Computed values

## cubic Ba12CaAu6 in Im-3, cubic
r2SCAN results
cell volume per atom: 46 Å^3/atom

## orthorhombic Rb2TlMgF5 in Immm, orthorhombic
r2SCAN results
energy above hull (E_hull): 52 meV atom⁻¹
energy of cohesion: 4.06 eV atom⁻¹
mass density: 5.16 g/cc
ΔHf (incl. SOC): -2.964 eV atom⁻¹

## trigonal PrAl2Si2 in P-3m1, trigonal
r2SCAN results
electric field gradient Vzz at Al: -0.26 ×10²¹ V/m²
EFG asymmetry parameter η at the Al site: 0.00
Al quadrupolar coupling magnitude: 0.908 MHz
highest Al NQR frequency: 0.272 MHz
electric field gradient Vzz at Si: -0.68 ×10²¹ V/m²
EFG asymmetry parameter η at the Si site: 0.00

## tetragonal TiPd5Al2 in I4/mmm, tetragonal
r2SCAN results
Ti 3d orbital occupancy per atom: 2.6
EF-referenced center of mass of the occupied Ti 3d partial DOS: -2.64 eV
Pd 4d orbital occupancy per atom: 9.3
EF-referenced center of mass of the occupied Pd 4d partial DOS: -3.88 eV
Al 3p orbital occupancy per atom: 2.2
EF-referenced center of mass of the occupied Al 3p partial DOS: -4.46 eV

## monoclinic Zn2Ga7Al2 in C2/m, monoclinic
r2SCAN results
shortest Zn–Zn bond length: 2.54 Å
Zn–Ga nearest-neighbor distance: 2.56 Å
Ga–Al nearest-neighbor distance: 2.67 Å

## tetragonal AgAu2Al2 in P4/mbm, tetragonal
r2SCAN results
calculated VBM–CBM gap: 0.0 eV

## Sr2CuInO3S in P4/nmm
HSE06 results
calculated VBM–CBM gap: 2.0 eV
experimental value: band gap = 2.29 eV (powder, diffuse reflectance)

## monoclinic La2Mg3Cu2Al in Cm, monoclinic
r2SCAN results
cell volume per atom: 22 Å^3/atom

## monoclinic Cs2BaCd2O4 in C2/m, monoclinic
r2SCAN results
Ba quadrupolar coupling magnitude: 83.5 MHz
highest Ba NQR frequency: 42.6 MHz
electric field gradient Vzz at Cd: -21.4 ×10²¹ V/m²
EFG asymmetry parameter η at the Cd site: 0.46

## LiCa2PuTe4 in P2/m
r2SCAN+rVV10 results
calculated Eg (direct): 0.72 eV
calculated fundamental gap including spin–orbit effects: 0.59 eV

## orthorhombic CuZn2 in Cmcm, orthorhombic
r2SCAN results
Cu 3d orbital occupancy per atom: 9.8
EF-referenced center of mass of the occupied Cu 3d partial DOS: -3.35 eV
Zn 3d orbital occupancy per atom: 10
EF-referenced center of mass of the occupied Zn 3d partial DOS: -7.85 eV

## orthorhombic Y3MnO6 in Cmc21, orthorhombic
r2SCAN+U results
effective hole mass parallel to a: 4.7 m_e
hole eff. mass (b direction): 8.3 m_e
effective hole mass along the crystallographic c axis: 16 m_e

## SrLaAg2 in Fm-3m
r2SCAN results
plasma frequency ωp: 4.21 eV
rms Fermi velocity ⟨v_F²⟩^(1/2): 4.89 ×10⁵ m/s
ρλ: 14.3 ×10⁻¹⁶ Ω m²

## Na4HoSc3Se8 in R-3m
r2SCAN results
formation energy: -1.9 eV atom⁻¹

## PbTiSiO5 in C2/c
r2SCAN shifted to the HSE06 gap results
refractive index nearly perpendicular to (100) at a wavelength of 589 nm: 2.20
real part of the refractive index for E ∥ b at 589 nm: 2.26
refractive index at 5° from [001] at a wavelength of 589 nm: 2.36

## monoclinic Ba2CaCuMn2F14 in C2/c, monoclinic
r2SCAN+U results
formation energy: -3.3 eV atom⁻¹